Calculated properties

According to DFT (LDA), cubic PbTiO3 (Pm-3m) (at 4 GPa) has an average electron effective mass of 0.63 m_0.
According to r2SCAN+rVV10, rhombohedral ScBi2TiO6 (R3, rhombohedral) (ε_biax = -4.5% in the (0001) plane, all other strains zero) has a mean density of states in a window of roughly ±0.2 eV centred on EF of 0.442 states/eV per atom.
According to PBE+D3(BJ), monoclinic As2Sb2SeTe5 (Pm, monoclinic) (-1% biaxial strain parallel to (001)) has a first-shell As bond distance (max.) of 3.026 Å and a perpendicular strain ε⊥ along the (001) normal of 1.116 %.
At the MACE-MPA-0+D3(BJ) (machine-learned potential) level, K2NaAlF6 (Fm-3m) (-0.75% biaxial strain in the (111) plane) shows an average volume per atom of 13.4 Å³/atom. In experiments on unstrained K2NaAlF6 (Fm-3m), the volume is 13.36 Å³/atom (diffraction).
At the LAK level, monoclinic MgSnSi2O7 (C2, monoclinic) (remark: doubtful) shows a directional harmonic mean hole mass ⟨1/mh*⟩⁻¹ of 2.551 m_0.
At the MACE-MPA-0 (machine-learned potential) level, ScAlN2 (R-3m) shows a stiffness matrix element C44 of 126.1 GPa.
According to HSE06@PBE, tetragonal LaYAl2O6 (P4/mmm, tetragonal) ([110]–[001] shear strain: +0.75%) has a computed Eg (direct) of 5.021 eV.
At the DFT-PBEsol level, Fe2Co3Ga (P4/mmm) (+3% biaxial strain in the (100) plane) shows an average volume per atom of 11.4 Å³/atom.
According to DFT-PBEsol, wurtzite-derived ZnSiN2 (uniaxially strained by +0.75% along [100]) (remark: without LO-TO splitting) has a maximum zone-center phonon frequency (no LO-TO splitting) of 920 cm⁻¹.
According to PET-MAD-S 1.6 (machine-learned potential), hexagonal HfWN2 (P-6, hexagonal) has a ΔEf of -1.07 eV/atom.
According to PBE+D3, rhombohedral InGaS2 (R3m, rhombohedral) (remark: without LO-TO splitting) has a maximum zone-center phonon frequency (no LO-TO splitting) of 326 cm⁻¹.
According to DFT-PBE, In2GaAlO6 (P-6m2) has a lattice parameter a of 3.329 Å, a unit-cell parameter c of 12.12 Å, a mass per unit volume of 6.028 g cm⁻³, an avg. NN distance rNN of 1.985 Å, a shortest bond length from Ga to its first coordination sphere of 1.922 Å and a first-shell Ga bond distance (max.) of 2.002 Å.
At the r2SCAN+D3(BJ) level, hexagonal TiSnS4 (P-6m2, hexagonal) shows an average volume per atom of 21.0 Å³/atom.
According to RPBE, tetragonal LiInO2 (-2.4% biaxial strain parallel to (001)) has a computed E_gap of 1.62 eV. Experiment gives unstrained LiInO2 (tetragonal, I41/amd) a band gap of 4.0 eV (powder, UV-vis diffuse reflectance).
At the DFT-PBE level, Ti2CO (R-3m) (on the lattice of Hf2CO) shows an avg. NN distance rNN of 2.263 Å and an average distance from the Ti site to its 6 nearest neighbors of 2.317 Å.
At the DFT (LDA) level, nickeline (NiAs) (P63/mmc) (at 2.5 GPa) shows a mean density of states in a window of roughly ±0.2 eV centred on EF of 0.541 states/eV per atom and a mean Fermi velocity ⟨vF⟩ of 5.858 10⁵ m/s.
According to DFT-PBE, CsRbSiBrI5 (Imm2) (+2.4% biaxial strain in the (001) plane, other dimensions held) (remark: doubtful) has a directional harmonic mean hole mass ⟨1/mh*⟩⁻¹ of 1.028 m_0.
At the DFT-PBE level, orthorhombic Mg2Cd2SeTe3 (Amm2, orthorhombic) (uniaxially strained by +2% along [001]) shows an average volume per atom of 33.7 Å³/atom.
At the optB88-vdW level, tetragonal SnCdO2 (P4mm, tetragonal) (at the lattice parameters of SnZnO2) shows an average electron effective mass of 0.38 m_0.
At the DFT (LDA) level, TiGeSi2N4O2 (P1) (+1% uniaxial strain along [010]) shows a computed E_gap of 2.37 eV.
According to PW91, trigonal TaNbMo (P3m1, trigonal) (at the lattice parameters of TaWMo) has a mean density of states in a window of roughly ±0.2 eV centred on EF of 0.894 states/eV per atom and a mean Fermi velocity ⟨vF⟩ of 4.975 10⁵ m/s.
At the DFT (LDA) level, cubic perovskite PbSnO3 (Pm-3m, cubic) (remark: doubtful) shows a directional harmonic mean hole mass ⟨1/mh*⟩⁻¹ of 1.251 m_0.
According to DFT-PBEsol, a sheet of MnI2 (uniaxially strained by +1% along a shortest lattice vector) has a directional harmonic mean hole mass ⟨1/mh*⟩⁻¹ of 0.583 m_0, a largest local magnetic moment (spin contribution) of 4.299 μ_B, a strain energy of 0.417 meV per atom and a σ2D (uniaxial, tensile positive) of 0.301 N/m.
At the MACE-MPA-0 (machine-learned potential) level, orthorhombic CaPbZr2O6 (Amm2, orthorhombic) (under 4 GPa) shows an average volume per atom of 14.0 Å³/atom.
At the MACE-MPA-0+D3(BJ) (machine-learned potential) level, CdZnSc4O8 (F-43m) shows a Voigt–Reuss–Hill shear modulus of 59.04 GPa, a Young's modulus (Voigt–Reuss–Hill average) of 157.3 GPa, a stiffness matrix element C11 of 206.9 GPa, a stiffness matrix element C12 of 130.7 GPa, a stiffness matrix element C44 of 79.21 GPa and a ν (Hill average) of 0.332.
At the DFT-PBE level, Y2CrMnO6 (P-6m2) shows an average volume per atom of 12.7 Å³/atom.
According to DFT-HSE06, ZrNCl (R-3m) has a computed Eg (direct) of 3.207 eV. In experiments on ZrNCl (R-3m), the smallest direct gap is 3.4 eV (at an unstated temperature, by optical absorption).
At the DFT-PBE level, trigonal In2Ga3AlN6 (P3m1, trigonal) (+0.8% biaxial strain parallel to (11-20)) shows a directional harmonic mean hole mass ⟨1/mh*⟩⁻¹ of 0.347 m_0, a strain energy of 1.502 meV per atom and an average in-plane stress (tensile positive) of 2.441 GPa.
According to TPSS, S (Pm-3m) (+1% uniaxial strain along [111]) has a mean density of states in a window of roughly ±0.2 eV centred on EF of 0.474 states/eV per atom and a mean Fermi velocity ⟨vF⟩ of 14.80 10⁵ m/s.
According to mBJ, c-ZrO2 (under 7.5 GPa) has a directional harmonic mean hole mass ⟨1/mh*⟩⁻¹ of 0.742 m_0.
At the DFT-PBE level, V6PtSi (Pm-3) (-2.25% biaxial strain in the (001) plane, other dimensions held) shows an avg. NN distance rNN of 2.370 Å, a shortest bond length from Si to its first coordination sphere of 2.592 Å and a first-shell Si bond distance (max.) of 2.633 Å.
At the DFT-PBE level, cubic CdAl2S4 (Fd-3m, cubic) (at the lattice parameters of CdAl2Se4) shows a computed Eg (direct) of 1.417 eV. As measured, unstrained CdAl2S4 (tetragonal, I-4) has a band gap of 4.2 eV (approximate).